First-principles data

[r2SCAN meta-GGA] NbSi(010) surface (space group Cmcm, no. 63), top layer Si, then Nb: WF = 4.56 eV
[r2SCAN meta-GGA] 3R-silver nickel oxide(10-11) surface (space group R-3m, no. 166), top layer half a plane of O, then Ni: WF = 5.41 eV
[r2SCAN meta-GGA] Sc6InS3(001) surface (space group P2_1/m, no. 11), top layer In, then Sc: WF = 3.77 eV
[r2SCAN+rVV10] B1 thulium monoantimonide(111) surface, top layer half a plane of Sb, then Tm: WF = 5.16 eV
[r2SCAN meta-GGA] Ti2InN (space group P63/mmc), (10-10) surface, ending in 2 N over Ti2In: WF = 4.50 eV
[r2SCAN meta-GGA] ErCu4Au(100) surface (space group F-43m, no. 216), top layer Er, then 2 Cu: WF = 2.86 eV
[r2SCAN meta-GGA] Fe2Al3Si(100) surface (space group Fd-3m, no. 227), top layer Al, then 2 Fe: WF = 4.49 eV
[r2SCAN meta-GGA] Zr3Te(100) surface (space group I-4, no. 82), top layer Zr, then Te: WF = 3.23 eV
[r2SCAN+rVV10] La2NiSb(101) surface (space group Pnma, no. 62), top layer Sb, then La: WF = 3.60 eV
[r2SCAN meta-GGA] Ir3Si7(110) surface (space group Im-3m, no. 229), top layer half a plane of Si, then IrSi: WF = 4.75 eV
[r2SCAN meta-GGA] SrZn11(101) surface (space group I4_1/amd, no. 141), top layer Sr, then 2 Zn: WF = 3.20 eV
[r2SCAN meta-GGA] Ni3Ir2(10-11) surface (space group R-3m, no. 166), top layer half a plane of Ni, then Ni and Ir: WF = 4.90 eV
[r2SCAN meta-GGA] SmCu2In (space group Fm-3m), (100) surface, ending in SmIn over 2 Cu: WF = 3.51 eV
[r2SCAN meta-GGA] Y6Co2Zn(101) surface (space group Immm, no. 71), top layer Zn, then YCo: WF = 3.52 eV
[r2SCAN meta-GGA] CaLaPtCu(011) surface (space group Amm2, no. 38), top layer half a plane of La, then Ca: WF = 2.73 eV
[r2SCAN meta-GGA] CaNi2Si(10-10) surface (space group P6_3/mmc, no. 194), top layer 2 Si, then CaNi2: WF = 4.46 eV
[r2SCAN meta-GGA] Cu3FeS4(112) surface (space group I-42m, no. 121), top layer Cu3Fe, then 4 S: WF = 5.44 eV
[r2SCAN meta-GGA] Pd2In3(0001) surface (space group P-3m1, no. 164), top layer In, then Pd: WF = 4.21 eV
[r2SCAN meta-GGA] Mn5Si3-type Y5Si3(0001) surface, top layer 2 Y, then Y3Si3: WF = 2.33 eV [observed: Y5Si3 (P63/mcm): work function = 3.5 eV]
[r2SCAN meta-GGA] Sc4AsS2(130) surface (space group Cmcm, no. 63), top layer ScAs, then 2 Sc: WF = 3.14 eV
[r2SCAN meta-GGA] 4H-BaRuO3 (space group P63/mmc), (10-10) surface, ending in Ba2O2 over 2 O: WF = 2.12 eV
[r2SCAN meta-GGA] YNi2Al3(11-20) surface (space group P6/mmm, no. 191), top layer Y3Ni2Al, then 2 Al: WF = 3.42 eV
[r2SCAN meta-GGA] Sc2Mg2AgAu2Zn(001) surface (space group P-4m2, no. 115), top layer ScMg, then AuZn: WF = 3.41 eV
[r2SCAN meta-GGA] CaZrRuO6(0001) surface (space group P-31c, no. 163), top layer 3 O, then ZrRu: WF = 7.33 eV
[r2SCAN meta-GGA] CaBe2Ge2-type YIr2Si2(100) surface, top layer YIr2Si2, then YIr2Si2: WF = 4.33 eV
[r2SCAN+rVV10] ordered Hg0.8Cd0.2Te(10-11) surface (space group P3m1, no. 156), top layer Hg, then Hg, Te, Te, Hg, Hg, Te, Te, Hg and Cd: WF = 4.19 eV
[r2SCAN meta-GGA] MoBe12(110) surface (space group I4/mmm, no. 139), top layer 2 Be, then 2 Be and MoBe2: WF = 4.48 eV
[r2SCAN meta-GGA] Mg5Pt4Au(100) surface (space group P4/mmm, no. 123), top layer Pt (out of Pt4Au), then 3 Mg (out of 5 Mg) and Pt4Au: WF = 3.95 eV
[r2SCAN meta-GGA] FePt2Cu(001) surface (space group P4/mmm, no. 123), top layer 2 Pt, then FeCu: WF = 5.30 eV
[r2SCAN meta-GGA] Gd3ZnO(100) surface (space group Pm-3m, no. 221), top layer GdZn, then Gd2O: WF = 2.63 eV
[r2SCAN meta-GGA] Pd3Pt2Ag(001) surface (space group P4/mmm, no. 123), top layer Ag, then Pd: WF = 4.34 eV
[r2SCAN meta-GGA] CaVO3(11-1) surface (space group C2/m, no. 12), top layer O, then V and O: WF = 6.06 eV